Computed values

MnCoPdNi (Pmm2), (001) in-plane biaxial strain of -2% by PBE -> volume 12.5 Å³ per atom
cubic AlF3, (001) in-plane biaxial strain of -3% by r²SCAN -> volume 11.0 Å³ per atom [measured: unstrained AlF3 (R-3c): volume = 10.90 Å³/atom (diffraction)]
Ti2MoN3 (P-3m1), at 3 GPa by PBEsol -> volume 9.4 Å³ per atom
Sc2Ta2Al3 (P6/mmm), (0001) in-plane biaxial strain of +1% by PET-OMat-S (machine-learned potential) -> volume 18.7 Å³ per atom
HfPI (P3m1) by vdW-DF2 -> volume 30.6 Å³ per atom
CaCl2 (Fm-3m) by SCAN -> volume 24.8 Å³ per atom [measured: CaCl2 (Pnnm): volume = 28.09 Å³/atom (diffraction)]
Ti5CoAl10 (P4mm) by PET-OMat-S (machine-learned potential) -> volume 15.5 Å³ per atom
Hf3Mo3CN5 (P3m1) by PBE -> volume 11.0 Å³ per atom
Zr3SiO8 (P2/m) by PET-MAD-S 1.6+D3(BJ) (machine-learned potential) -> volume 11.5 Å³ per atom
AgNbO3 (C2/m) by PET-OMat-S+D3(BJ) (machine-learned potential) -> volume 16.1 Å³ per atom [measured: AgNbO3 (Pbcm): volume = 12.15 Å³/atom (292 K, diffraction)]
CoPd3Ge2Si2 (Pm) by PBEsol -> volume 14.4 Å³ per atom
LaAgO2 (R-3m) by PET-OMAD-S (machine-learned potential) -> volume 18.9 Å³ per atom
MgInSe2I (P2/m) by PET-MAD-S 1.6 (machine-learned potential) -> volume 29.0 Å³ per atom
ordered Sc0.6Al0.4N (R-3m) by PBE -> volume 10.3 Å³ per atom
Cd2ZnS3 (I-4m2), +2% uniaxial strain along [100] by MACE-MPA-0 (machine-learned potential) -> volume 24.3 Å³ per atom
CoNiSi2 (Pmn21) by PBE -> volume 12.0 Å³ per atom